With vdW-DF3-opt2, we obtain for Tl4Ta2S11 [P-1] an average volume per atom of 25.4 A^3/atom. Experimentally, it has a volume of 25.74 Å³/atom (diffraction). Calculations on Ba(IO₃)₂·H₂O [C2/c] with SCAN yield an average volume per atom of 14.8 A^3/atom. When it is measured, the volume is 14.91 Å³/atom (diffraction). With DFT (PBE), we obtain for titanium tetrabromide [Pa3̄] an average volume per atom of 48.7 A^3/atom. Experiment gives it a volume of 35.67 Å³/atom (diffraction). Calculations on L12 SnPd₃ with r2SCANh yield an average volume per atom of 15.9 A^3/atom. In experiments on it, the volume is 15.71 Å³/atom (diffraction). With optB86b-vdW, we obtain for AlB2-type MnB2 [P6/mmm] an average volume per atom of 7.6 A^3/atom. Measurements on it find a volume of 7.92 Å³/atom (diffraction). With r2SCAN meta-GGA, we obtain for D023 ZrAl3 [I4/mmm] an average volume per atom of 17.2 A^3/atom. Measurements on it find a volume of 17.34 Å³/atom (diffraction). With BLYP, we obtain for MnP-type chromium arsenide an average volume per atom of 17.3 A^3/atom. In experiments on CrAs (Pnma), the volume is 15.57 Å³/atom (diffraction). With PBEsol, at 300 K with vibrations, on the crystal relaxed again in that, we obtain for AlTi₂N MAX phase an average volume per atom of 13.0 A^3/atom. With BEEF-vdW, we obtain for lacunar spinel Nb₄GaS₈ an average volume per atom of 19.8 A^3/atom. As measured, Nb4GaS8 (F-43m) has a volume of 19.14 Å³/atom (293 K, diffraction). With r2SCAN meta-GGA, we obtain for α-zirconium an average volume per atom of 23.5 A^3/atom. In experiments on Zr (P63/mmc), the volume is 23.28 Å³/atom (diffraction). With SCAN, we obtain for α-arsenic telluride [C2/m] an average volume per atom of 29.6 A^3/atom. In experiments on As2Te3 (C2/m), the volume is 28.47 Å³/atom (diffraction). Calculations on thallium(III) oxide [Ia3̄] with RPBE yield an average volume per atom of 16.1 A^3/atom. When Tl2O3 (Ia-3) is measured, the volume is 14.65 Å³/atom (diffraction).